Compound & Symmetry & System & Functional & Remark & Result & measured \\
\hline
lutetium orthoniobate & C2/m & - & r²SCAN+D3(BJ)-ATM & - & orientationally averaged electronic relative permittivity εr,∞ 4.055; direction-averaged n(0) 2.014 & - \\
Sr2SiAl7 & P-4m2 & - & PBEsol & - & bulk modulus B0 58 GPa & - \\
In4Al3Sb6As & R3m & - & PET-OMAD-S (machine-learned potential) & without LO-TO splitting & maximum zone-center phonon frequency (no LO-TO splitting) 316 1/cm & - \\
NaLiMgTe2 & P3m1 & - & PET-MAD-S 1.6 (machine-learned potential) & - & E_f -1.16 eV atom⁻¹ & - \\
Cu2ZnSiS2Te2 & C2 & -0.75% biaxial strain in the (001) plane & DD-r²SCANH & - & computed smallest direct gap 1.832 eV & - \\
YGaCO & R-3m & on the lattice of ScGaCO & SevenNet-l3i5+D3(BJ) (machine-learned potential) & - & lowest ω_opt(Γ) (< 0 if imaginary) 80.39 1/cm & - \\
zincblende magnesium selenide & - & +1.2% biaxial strain in the (111) plane & HSE06 & - & computed smallest direct gap 3.469 eV & unstrained MgSe (zinc blende, F-43m): band gap 4.05 eV (300 K) \\
Sn5SSe3Te & I4mm & - & r²SCAN+SOC & doubtful: the gap is so narrow that the bands may be crossed or inverted & computed band gap Eg 0.09 eV & - \\
Ca3La3As2PS3 & Cm & - & LAK & - & mh* (harmonic average over directions) 0.735 m_0 & - \\
caesium azide & R-3m & - & r2SCAN & - & atomic volume 27.8 Å³ per atom & - \\
Y2ZnGeN4 & I-4 & on the lattice of Sc2ZnGeN4 & LDA & - & computed smallest direct gap 2.457 eV & - \\
Al5As3Se3 & Pmm2 & - & r2SCAN & - & cell parameter a 3.952 Å; lattice parameter b 11.84 Å; c-axis lattice parameter 5.661 Å; crystal density 3.738 g/cm^3; mean nearest-neighbor separation 2.402 Å & - \\
alpha-VIr & - & - & r2SCAN & - & density of states within about 0.2 eV of the Fermi energy 0.503 states/eV per atom; avg. Fermi velocity vF 3.124 10⁵ m/s & - \\
Ga2PAs & P3m1 & +2.25% shear strain between [11-20] and [1-100] & vdW-DF-C09 & - & computed smallest direct gap 0.720 eV & GaP0.5As0.5 (alloy, F-43m): smallest direct gap 2.04 eV (polycrystal, 1e+17 carriers per cm³, 300 K, electroreflectance) \\
GeSi2 & Imma & at 2 GPa & PBEsol & - & atomic volume 20.4 Å³ per atom & - \\
HfSSe & P3m1 & +2% biaxial strain in the (0001) plane, other dimensions held & r²SCAN+D3(BJ) & without LO-TO splitting & maximum zone-center phonon frequency (no LO-TO splitting) 310 1/cm & - \\
anti-K2NiF4-type Ca4Bi2O & - & - & LDA & - & atomic volume 24.7 Å³ per atom & - \\
MgScAg4 & F-43m & - & PBEsol & - & bulk modulus B0 95 GPa & - \\
RbLaO2 & R3m & - & LDA & - & atomic volume 18.7 Å³ per atom & RbLaO2 (R-3m): volume 19.82 Å³/atom (diffraction) \\
MgAs3P & Pc & - & HSE06 & - & E_f -0.30 eV atom⁻¹ & - \\
Mg2OS & Pmmn & at 6 GPa & mBJ & - & computed band gap Eg 4.73 eV & - \\
NbRhCo2 & P4/mmm & - & PBEsol & - & bulk modulus B0 268 GPa & - \\
Nb2Co & I4/mcm & - & HSE03 & - & computed band gap Eg 0.00 eV & - \\
L10 NbIr & - & - & vdW-DF3-opt1 & - & lowest ω_opt(Γ) (< 0 if imaginary) 146.4 1/cm & - \\